Simulation summary

At the DFT (PBEsol) level, Bi1 Li2 Nb1 O6 (space group R3, #146) shows a ρ of 6.202 g cm⁻³, a mean distance to the closest neighbouring atom of 1.970 Å, an a-axis lattice constant of 5.221 Å, a lattice parameter c of 14.01 Å and an average nearest-neighbor distance at the 6-coordinate Bi site of 2.114 Å. At the PET-OMAD-S (machine-learned potential) level, In1 P1 (space group I4/mcm, #140) (remark: without LO-TO splitting) shows a highest Γ-point phonon frequency of 304 1/cm. Experimentally, In1 P1 (F-43m) has a highest zone-centre phonon of 304 cm⁻¹ (at room temperature, by Raman scattering, on a single crystal). According to DFT-LDA, Hf3 S8 V1 (space group P-3m1, #164) (-1% (0001) biaxial strain) has a net magnetization of 0.08 μB/atom. At the rSCAN level, Al2 Ba1 O6 Ti1 (space group P4/mmm, #123) shows a CBM effective mass of 1.05 m_0. According to r2SCAN meta-GGA, Al2 Ga3 In1 N6 (space group Cm, #8) (uniaxial [010] strain of +1%) has a V/N of 11.7 A^3/atom. According to DFT (PBEsol), GeSi2O6 (space group C2) (-0.8% biaxial strain in the (001) plane) has a strain energy Es of 0.636 meV atom⁻¹ and a direction-averaged in-plane stress σip (positive for tension) of -0.610 GPa. According to DFT (PBE), Cr1 Mn1 Sb2 (space group P-3m1, #164) has a D(E) averaged from about 0.2 eV below to about 0.2 eV above EF of 0.584 states/eV per atom, a ⟨vF⟩ of 4.402 10⁵ m/s, a spin polarisation near the Fermi level of 11.61 % and a maximum site-projected spin moment of 3.078 μB. At the r²SCAN+D3(BJ) level, alpha-ZrNBr (remark: doubtful) shows a harmonic average of the effective mass of holes over crystal directions of 0.752 m_0. According to PBE+D3(BJ), Al2 S1 Se1 (space group P-6m2, #187) has a lowest optical phonon frequency at Γ (imaginary shown as negative) of 25.90 1/cm. According to DFT (PBE), chalcopyrite LiGaTe₂ has a V/N of 30.8 A^3/atom. At the DFT-LDA level, SiZrO4 (space group Pmmn) shows a CBM effective mass of 0.41 m_0. According to DFT (PBE), Al1 Cu1 Mo2 (space group Pmm2, #25) (under an applied pressure of 8 GPa) has a V/N of 14.2 A^3/atom. At the PET-OMat-S (machine-learned potential) level, cubic perovskite RbCoF₃ shows a bulk modulus of 68 GPa. When it is measured, the bulk modulus is 80.1 GPa (adiabatic). According to r2SCAN meta-GGA, Mg5ZnS6 (space group C2/m) (remark: doubtful) has a harmonic average of the effective mass of holes over crystal directions of 0.780 m_0. At the DFT-LDA level, Hg6 S2 Se3 Te1 (space group P3m1, #156) shows a ρ of 8.188 g cm⁻³, a mean distance to the closest neighbouring atom of 2.584 Å, an a-axis lattice constant of 4.266 Å, a lattice parameter c of 21.00 Å and an average nearest-neighbor distance at the 4-coordinate Hg site of 2.620 Å. According to r2SCAN meta-GGA, BaSrCa2Ti4O12 (space group I4/mmm) (+3% biaxial strain in the (001) plane, other dimensions held) has a strain energy Es of 27.73 meV atom⁻¹ and a direction-averaged in-plane stress σip (positive for tension) of 11.49 GPa. At the r2SCAN meta-GGA level, SnGe3 (space group P-6m2) (-2% biaxial strain in the (0001) plane) shows a strain energy Es of 10.44 meV atom⁻¹ and a direction-averaged in-plane stress σip (positive for tension) of -3.191 GPa. According to DFT (PBEsol), Al2 As1 Ga2 Sb3 (space group R3m, #160) (-1.5% (0001) biaxial strain) has a strain along the (0001) plane normal of 0.822 %. At the r2SCAN meta-GGA level, C1 Mo1 Si1 (space group I4mm, #107) ((001)-plane biaxial strain: +3%, cell clamped out of plane) shows a mean distance to the closest neighbouring atom of 2.044 Å, a minimum first-shell distance around Mo of 2.173 Å and a maximum first-shell bond length around molybdenum of 2.173 Å. At the DFT (PBEsol) level, La5 O9 Y1 (space group R3, #146) ((0001)-plane biaxial strain: +3.6%, cell clamped out of plane) shows a CBM effective mass of 1.14 m_0. According to DFT (PBE), a sheet of PbI2 has an average two-dimensional elastic modulus E2D of 13.33 N/m. According to DFT (PBEsol), Ho1 Ir2 Sn2 (space group I4/mmm, #139) (fixed HoFe₂Sn₂ cell) has a mean distance to the closest neighbouring atom of 2.694 Å and an average nearest-neighbor distance at the 4-coordinate Ir site of 2.565 Å. According to PET-OMat-S (machine-learned potential), Al5 Ti2 W1 (space group Pmm2, #25) has a V/N of 15.7 A^3/atom. At the r2SCAN meta-GGA level, Al2 C4 Nb3 Ti3 (space group P-3m1, #164) (+2% (0001) biaxial strain) shows an a-axis lattice constant of 3.159 Å, a lattice parameter c of 18.69 Å, a ρ of 5.390 g cm⁻³, a mean distance to the closest neighbouring atom of 2.284 Å, a minimum first-shell distance around Al of 2.890 Å and a maximum first-shell bond length around aluminum of 3.159 Å. According to PW91, Hf4Ti2CN5 (space group P-3m1) has a D(E) averaged from about 0.4 eV below to about 0.4 eV above EF of 0.298 states/eV per atom. At the PET-OMAD-S (machine-learned potential) level, Cd1 I1 Sb1 Sn1 (space group Pmmn, #59) (remark: without LO-TO splitting) shows a highest Γ-point phonon frequency of 141 1/cm. At the r2SCAN meta-GGA level, M-type LuTaO₄ (space group C2/c, #15) shows a shortest distance between tantalum and a neighbouring atom of 1.868 Å. According to PBE+D3(BJ), Bi2 S1 Te2 (space group R3m, #160) has a V/N of 30.5 A^3/atom. Experiment gives Bi2 S1 Te2 (R-3m) a volume of 32.48 Å³/atom (diffraction). At the DFT (PBE) level, F6 Li2 Sn1 (space group P-31m, #162) shows a lowest optical phonon frequency at Γ (imaginary shown as negative) of 165.9 1/cm, an average electronic part of the relative permittivity of 2.238, a long-wavelength refractive index n∞ averaged over polarisation directions of 1.496 and a birefringence n∥ − n⊥ relative to the optic axis of 0.004. At the DFT-LDA level, TaNbMo2 (space group P2/m) shows a V/N of 15.9 A^3/atom. At the B3LYP level, I1 In1 Mg1 Se2 (space group P2/m, #10) shows a theoretical Eg of 1.66 eV. At the GFN1-xTB (tight binding) level, B6 N5 P1 (space group P-62m, #189) (under an applied pressure of 6 GPa) shows a theoretical Eg of 0.33 eV.